## CaCoFeP2 (I-4m2, tetragonal), (100) slab, 5.7 Å film
PBE+D2 results
remark: doubtful
work function: 4.04 eV

## Ge2PbSi (R3m, rhombohedral)
DFT-PBEsol results
ΔHf: 0.23 eV/atom

## In2SSe (P63mc, hexagonal), nanosheet, 2 layers
PBEsol+D3(BJ) results
remark: doubtful
ionization potential (IP): 6.06 eV

## F2NaRb (R-3m, rhombohedral), neutral Na self-interstitial, 28-atom cell, from the pure elements
DFT-r2SCAN results
defect formation enthalpy ΔHf: 2.64 eV

## Si4TaTi (Amm2, orthorhombic), (010) slab, 7.1 Å film
DFT-PBE results
work function: 4.66 eV

## H6Na2Pt (Fm-3m, cubic), (110) slab, 7.7 Å film
DFT-PBEsol results
conduction band minimum below the vacuum level: 2.54 eV

## BrClTl2 (P4/mmm, tetragonal)
PW91 results
alloy formation enthalpy from the Fm-3m parent compounds TlBr and TlCl: 8.072 meV atom⁻¹

## HgSO4 (Pmn21), (100) surface, 13.1 Å film
DFT (LDA) results
computed electronic band gap: 1.47 eV
experiment: bulk HgSO4 (Pmn21): band gap = 4.13 eV (298 K, UV-Vis-NIR transmittance)

## SnGe3 (P63mc), neutral Ge vacancy (next to 1 Ge and 3 Sn), 32-atom cell, Ge-rich
WC results
remark: doubtful: it includes the strain energy of another functional's geometry
defect formation enthalpy ΔHf: 1.07 eV

## SSeZr (P-3m1, trigonal), nanosheet, 4 layers
revPBE results
ionization potential (IP): 5.86 eV

## In2NP (P3m1, trigonal), (11-20) slab, 3.9 Å film
LAK results
ionization potential (IP): 5.58 eV

## Ge3N8SiSn2 (Pm, monoclinic)
PET-OMat-S+D3(BJ) (machine-learned potential) results
remark: doubtful: the cell and its end members may not have kept one structure
alloy formation enthalpy from the P-6 parent compounds Ge3Si3N8 and Ge3Sn3N8: 51.94 meV atom⁻¹